PdNiGeSi in Pmn2_1, (100) face, 10.3 Å film / DFT (PBE) (remark: doubtful: it includes the strain energy of another functional's geometry) / surface energy: 1.36 J/m²
orthorhombic AgAlO2, (010) face, 6.9 Å film / DFT (PBE) / VBM depth below vacuum: 5.80 eV
AlCu in P-1, Zn substitutional on Al (next to 5 Al and 6 Cu), 1 in 15 / DFT (PBEsol) / average DOS within approximately ±0.4 eV of the Fermi level: 0.206 states/eV per atom
Ga3BP4 in P-43m / DFT-LDA (remark: doubtful: it includes the strain energy of another functional's geometry) / formation energy per atom: -0.28 eV atom⁻¹
Cs2SiF6 in Fm-3m, (110) surface, 12.5 Å film / DFT (PBEsol) / electron affinity (EA): 1.26 eV
GaS in R-3m, 2D sheet, 2 layers / PBE+D3(BJ) / mean nearest-neighbour (NN) spacing: 2.345 Å / geometric thickness (center to center of the outermost atoms): 12.32 Å / average layer-to-layer distance: 7.700 Å
Ge9Si in I-4m2, Al substitutional on Ge (site 2 of 5), 1 in 27 / PET-OMat-S (machine-learned potential) / substitutional energy: 0.26 eV
Ti3CrN4 in P4/mmm / vdW-DF2 / magnetization M: 0.31 μ_B/atom
PdAu in R-3m / DFT-LDA / Fermi velocity averaged over the Fermi surface: 5.076 10⁵ m/s
r-BN in R3m, sheet, 3 layers / HSE06 hybrid DFT / calculated bandgap: 5.60 eV [observed: BN (R3m): optical gap 6.15 eV (film, 1 layer, 4 K, deep-UV reflectance contrast)]
In2SeS in R3m, 2D sheet, 4 layers / DFT-LDA (remark: doubtful: the run may have ended in a false, metastable or unconverged electronic or spin state) / electron affinity (EA): 5.47 eV
TaWMoP3 in P3m1 / PET-OMat-S (machine-learned potential) / G_H: 136.9 GPa / aggregate Young's modulus Y (VRH): 338.1 GPa / C11: 324.4 GPa / C12: 117.5 GPa / C13: 145.6 GPa / C33: 489.6 GPa
RbW2O6 in Fd-3m / DFT-LDA / calculated bandgap: 0.00 eV
altaite (PbTe) / vdW-DF2 / calculated direct gap E_g,dir: 0.823 eV [observed: smallest direct gap 0.32 eV (rocksalt, 300 K)]
Mg5Zn2O7 in R-3m / MACE-MPA-0 (machine-learned potential) / C44: 71.35 GPa
CuAuSn in I4/mmm, (001) surface, 19.4 Å film / DFT (PBE) / work function Φ: 4.52 eV
Ta3Mo2 in Fmmm, (010) face, 4.6 Å film / DFT (PBEsol) / mean nearest-neighbour (NN) spacing: 2.637 Å / vertical distance between the film's topmost and bottommost nuclei: 2.264 Å / closest atom–atom distance: 2.499 Å
NbC, thin (001)-oriented layer, about 9 Å thick, with Hf for the outermost Nb / DFT (PBEsol) / average DOS within approximately ±0.2 eV of the Fermi level: 0.274 states/eV per atom
ZrTiH2 in Pmmm / DFT (PBEsol) / lattice parameter along the a axis: 3.025 Å / b: 3.105 Å / lattice parameter c: 4.770 Å
Ta8C5 in R-3m / r2SCAN meta-GGA / lattice parameter along the a axis: 6.230 Å / lattice parameter c: 15.22 Å
cubic BaSnO3 in Pm-3m / GLLB-SC / calculated bandgap: 2.96 eV [observed: band gap 3.1 eV (perovskite)]
Mo3Fe3N in Fd-3m, neutral Mo interstitial, 28-atom cell / HSE06 hybrid DFT (remark: not the ground state) / total spin moment per cell: 29.49 μB / largest atomic spin magnetic moment: 2.848 μB
cubic CsHgCl3 in Pm-3m / RPBE (remark: doubtful) / longitudinal sound velocity v_l (polycrystalline): 3.380 km/s / S-wave velocity of the polycrystalline material: 1.693 km/s / elastic Debye temperature θ_D: 178.4 K
CaWO4 in I41/a, neutral Ca vacancy, 24-atom cell / DFT (PBE) / total spin moment per cell: 2 μB / largest atomic spin magnetic moment: 0.114 μB
C15 ScNi2, Ta substitutional on Sc, 1 in 8 / DFT (PBE) / substitutional energy: 1.13 eV
rhombohedral Al4C3, (11-20) face, 6.7 Å film / PBE+D3(BJ) (remark: doubtful: it includes the strain energy of another functional's geometry) / surface energy: 2.31 J/m²
AlIn2GaP4 in Pm, Si substituting for P (site 2 of 4), 25% Si / DFT-LDA / calculated energy separation between the highest filled and lowest empty states: 0.000 eV
HfNCl in R-3m, neutral F interstitial, 24-atom cell / PBE+D3(BJ) / maximum host-atom displacement: 1.357 Å
AgCuIn4 in Cmme, (110) face, 7.0 Å film / DFT (PBEsol) (remark: doubtful) / average DOS within approximately ±0.2 eV of the Fermi level: 0.408 states/eV per atom
Ba3ZnP2S in P4/mmm, (110) face, 9.9 Å film / DFT (PBEsol) / calculated bandgap: 0.64 eV
Pd / DFT (PBE) / lattice parameter along the a axis: 3.939 Å / density: 11.56 g/cm^3 / mean nearest-neighbour (NN) spacing: 2.786 Å / closest atom–atom distance: 2.786 Å [observed: a = 3.89 Å (face-centred cubic, 293.15 K, time-of-flight neutron powder diffraction), density 12.02 g/cm³ (at STP)]
WS2 in P63/mmc, sheet, 4 layers / PBE+D3(BJ) / energy of cleavage: 0.59 J/m²